r2SCAN+D3(BJ) run on monoclinic ordered Al0.25Ga0.75Te0.375Se0.375S0.25 in Pm, 4.5 GPa finished: a = 6.470 Å, unit-cell edge length b = 3.752 Å, c = 15.38 Å, volumetric mass density = 5.141 g/cc, mean nearest-neighbour (NN) spacing = 2.412 Å, shortest Se–neighbor distance in the first coordination shell = 2.423 Å
PBE run on rhombohedral ordered Zr0.25Ti0.75N in R-3m, +1.5% (0001) biaxial strain finished: a = 3.115 Å, c = 29.74 Å, volumetric mass density = 5.799 g/cc, mean nearest-neighbour (NN) spacing = 2.172 Å, shortest Ti–neighbor distance in the first coordination shell = 2.159 Å, distance from titanium to the furthest atom in its first coordination sphere = 2.160 Å
PBE run on orthorhombic ZrNbMn in Imma, uniaxially strained by -1.6% along [001] finished: a = 5.330 Å, unit-cell edge length b = 5.558 Å, c = 6.979 Å, volumetric mass density = 7.680 g/cc, mean nearest-neighbour (NN) spacing = 2.687 Å, shortest Nb–neighbor distance in the first coordination shell = 2.598 Å
PBEsol run on orthorhombic MnFe2Ni9 in Cmmm, +1.5% (100) biaxial strain finished: a = 4.897 Å, unit-cell edge length b = 15.06 Å, c = 3.550 Å, volumetric mass density = 8.817 g/cc, mean nearest-neighbour (NN) spacing = 2.442 Å, shortest Ni–neighbor distance in the first coordination shell = 2.428 Å
rev-vdW-DF2 run on hexagonal In2PBr in P-6m2, 1 GPa finished: a = 4.143 Å, c = 18.00 Å, volumetric mass density = 4.228 g/cc, mean nearest-neighbour (NN) spacing = 2.713 Å, average distance from the Br site to its 3 nearest neighbors = 2.951 Å
rev-vdW-DF2 run on alpha-stannous sulfide in Pnma, -1.5% (100) biaxial strain finished: a = 11.41 Å, unit-cell edge length b = 3.963 Å, c = 4.252 Å, volumetric mass density = 5.208 g/cc, mean nearest-neighbour (NN) spacing = 2.651 Å, shortest Sn–neighbor distance in the first coordination shell = 2.651 Å; vs expt.: SnS (Pnma): a = 11.188, b = 3.977, c = 4.318 Å (295 K, powder XRD, on the paper's own axes); unstrained SnS (Pnma): density = 5.08 g/cm³ (288 to 298 K)
LDA run on orthorhombic TaRe in Cmmm finished: a = 3.143 Å, unit-cell edge length b = 4.510 Å, c = 4.404 Å, volumetric mass density = 19.54 g/cc, mean nearest-neighbour (NN) spacing = 2.705 Å, shortest Ta–neighbor distance in the first coordination shell = 2.705 Å
PBEsol run on alpha-molybdenum digermanide finished: a = 6.323 Å, unit-cell edge length b = 3.435 Å, c = 8.550 Å, volumetric mass density = 8.630 g/cc, mean nearest-neighbour (NN) spacing = 2.577 Å, shortest Mo–neighbor distance in the first coordination shell = 2.562 Å; vs expt.: a = 6.343, b = 3.451, c = 8.582 Å (diffraction, on the paper's own axes); MoGe2 (β, MoSi2 type, I4/mmm): density = 8.91 g/cm³ (X-ray)
PBEsol run on tetragonal ordered Ga0.8Al0.2As in I-4, -0.8% (001) biaxial strain finished: a = 8.924 Å, c = 5.732 Å, volumetric mass density = 4.951 g/cc, mean nearest-neighbour (NN) spacing = 2.455 Å, shortest Ga–neighbor distance in the first coordination shell = 2.457 Å, distance from gallium to the furthest atom in its first coordination sphere = 2.459 Å
PBEsol run on BaHf2O5 in C2/m, +1.5% uniaxial strain along [010] finished: a = 18.05 Å, unit-cell edge length b = 4.141 Å, c = 9.685 Å, volumetric mass density = 8.091 g/cc, mean nearest-neighbour (NN) spacing = 2.087 Å, shortest Hf–neighbor distance in the first coordination shell = 1.919 Å
LDA run on tetragonal ordered CdS0.5Se0.5 in P4/mmm finished: a = 3.867 Å, c = 5.479 Å, volumetric mass density = 6.809 g/cc, mean nearest-neighbour (NN) spacing = 2.734 Å
PBE run on Si5C4Ge in I-4, -0.5% biaxial strain in the (001) plane finished: a = 7.236 Å, c = 4.640 Å, volumetric mass density = 3.570 g/cc, mean nearest-neighbour (NN) spacing = 1.955 Å, shortest Ge–neighbor distance in the first coordination shell = 2.266 Å, distance from germanium to the furthest atom in its first coordination sphere = 2.266 Å